Calculated properties

When Ga$_{3}$As$_{2}$Sb (space group Cmc2$_{1}$, No. 36) is calculated with LMBJ, the calculated E$_{g}$ is 0.9 eV.
We ran DFT (LDA) on Zr$_{2}$RuVN$_{4}$ (zirconium ruthenium vanadium nitride) (space group P3m1, No. 156) (in the unit cell of Zr$_{2}$NbVN$_{4}$) and found that its calculated E$_{g}$ is 0.0 eV.
We ran hybrid DFT (HSE06) on carborundum (space group P$\bar{6}$m2, No. 187) (ε = +1% along [11$\bar{2}$0], all other strain components zero) and found that its calculated E$_{g}$ is 2.6 eV. In the lab, unstrained SiC (α (wurtzite), P63mc) shows a band gap of 3.3 eV (indirect).
When KHF (space group C2/m, No. 12) is calculated with SCAN+rVV10, the calculated E$_{g}$ is 6.8 eV.
We ran DFT (r2SCAN) on ZrPd2Cu (space group I4/mmm) and found that its calculated E$_{g}$ is 0.0 eV.
When MgTiIrGa intermetallic (space group F$\bar{4}$3m, No. 216) (in the unit cell of MgTiIrAl) is calculated with hybrid DFT (HSE06), the calculated E$_{g}$ is 1.6 eV.
We ran hybrid DFT (HSE06) on dicopper antimonide (space group P6$_{3}$/mmc, No. 194) and found that its calculated E$_{g}$ is 0.0 eV. Experiment gives Cu2Sb (P4/nmm) a band gap of 0 eV (a metal, no gap).
When Li2CaThTe4 (space group P2/m) is calculated with CAM-B3LYP, the calculated E$_{g}$ is 4.3 eV.
When Pb$_{3}$S$_{2}$Se (space group I4/mmm, No. 139) (at 1 GPa) is calculated with hybrid DFT (HSE06), the calculated E$_{g}$ is 0.7 eV.
We ran r²SCAN+rVV10 on ZrTiN$_{2}$O (space group C2/m, No. 12) and found that its calculated E$_{g}$ is 0.9 eV.
We ran HISS on InBr$_{2}$I (space group C2/m, No. 12) and found that its calculated E$_{g}$ is 2.4 eV.
When TiWCoCu (space group Pmmm) is calculated with HSEsol, the calculated E$_{g}$ is 0.0 eV.
We ran r²SCAN0 on Ga$_{3}$BSb$_{4}$ (space group P$\bar{4}$m2, No. 115) and found that its calculated E$_{g}$ is 1.2 eV.
When InAl$_{4}$SbAs$_{4}$ (space group Imm2, No. 44) (under biaxial strain of +1% in the (001) plane) is calculated with hybrid DFT (HSE06), the calculated E$_{g}$ is 1.6 eV.
We ran GW (G0W0 from r²SCAN) on kutnohorite CaMnC$_{2}$O$_{6}$ and found that its calculated E$_{g}$ is 6.5 eV.
We ran vdW-DF-cx on HfSnS4 (space group P-3m1) (+1.5% biaxial strain in the (0001) plane) and found that its calculated E$_{g}$ is 0.7 eV.
When SrHfF$_{6}$ (strontium hafnium fluoride) (space group Fm$\bar{3}$m, No. 225) (in the unit cell of CaHfF$_{6}$) is calculated with hybrid DFT (HSE06), the calculated E$_{g}$ is 9.6 eV.
We ran DFT (PBEsol) on Al8NP7 (space group P-4m2) (at 1.5 GPa) and found that its calculated E$_{g}$ is 0.7 eV.
We ran DFT (PBEsol) on Cu₄SSeTe₂ (space group P3m1, No. 156) ((10-10)-plane biaxial strain: +1%) and found that its calculated E$_{g}$ is 0.0 eV.
We ran DSH on Al$_{2}$GaB$_{2}$P$_{5}$ (space group Cm, No. 8) (+1.5% axial strain in the [010] direction) and found that its calculated E$_{g}$ is 1.4 eV.
We ran hybrid DFT (HSE06) on GaAl$_{2}$P$_{2}$Sb (space group I$\bar{4}$m2, No. 119) (at 3 GPa) and found that its calculated E$_{g}$ is 1.5 eV.
We ran DFT (PBEsol) on CsKSe (cesium potassium selenide) (space group P4$_{2}$/mmc, No. 131) and found that its calculated E$_{g}$ is 1.5 eV.
We ran TM on RuGe$_{2}$Al$_{6}$ (space group P$\bar{6}$2m, No. 189) and found that its calculated E$_{g}$ is 0.0 eV.
We ran hybrid DFT (HSE06) on AlSiCN (space group P3m1, No. 156) (biaxially strained by +2.4% in the (0001) plane, cell otherwise fixed) and found that its calculated E$_{g}$ is 4.6 eV.
When NaHgPS4 (space group I-4) is calculated with DD-RSH-CAM, the calculated E$_{g}$ is 4.1 eV.
When Ga5N2P2As (space group R3m) is calculated with optB88-vdW, the calculated E$_{g}$ is 0.0 eV.
When ZnSiN2 (space group I-42d) is calculated with HISS, the calculated E$_{g}$ is 5.3 eV.
We ran DFT (r2SCAN) on HgSnN$_{2}$ (mercury tin nitride) (space group I$\bar{4}$2d, No. 122) (in the unit cell of CdSnN$_{2}$) and found that its calculated E$_{g}$ is 0.0 eV.
We ran DD-r²SCANH on Cs$_{2}$TeBr$_{4}$I$_{2}$ (space group I4/mmm, No. 139) and found that its calculated E$_{g}$ is 3.0 eV. In experiments on Cs2TeBr4I2 (alloy, Fm-3m), the band gap is 1.73 eV (300 K, UV-vis absorption).
We ran TASK on AlBN$_{2}$ (space group R3m, No. 160) (-0.75% axial strain in the [0001] direction) and found that its calculated E$_{g}$ is 4.2 eV.
We ran HSE06+D3(BJ) on SnZr$_{3}$S$_{8}$ (tin zirconium sulfide) (space group C2/m, No. 12) and found that its calculated E$_{g}$ is 0.7 eV.
When Pb$_{3}$ZnS$_{2}$Se$_{2}$ (space group R3m, No. 160) (in the unit cell of Pb$_{3}$CdS$_{2}$Se$_{2}$) is calculated with DFT (PBEsol), the calculated E$_{g}$ is 0.5 eV.